{"compound": "hexagonal URhAl", "space_group": "P-62m", "system": "uniaxially strained by +0.75% along [0001]", "method": "DFT (r2SCAN)", "mean atomic volume [Å³ per atom]": 18.7, "lab value": "unstrained URhAl (P-62m): volume 18.79 Å³/atom (diffraction)"}
{"compound": "trigonal Sc2CuIn3", "space_group": "P3m1", "method": "DFT (r2SCAN)", "mass per unit volume [g/cc]": 6.450, "⟨d_NN⟩ [angstrom]": 2.791, "unit-cell edge length a [angstrom]": 4.558, "c lattice constant [angstrom]": 7.124, "mean radius of the first coordination shell around the indium site [angstrom]": 2.860}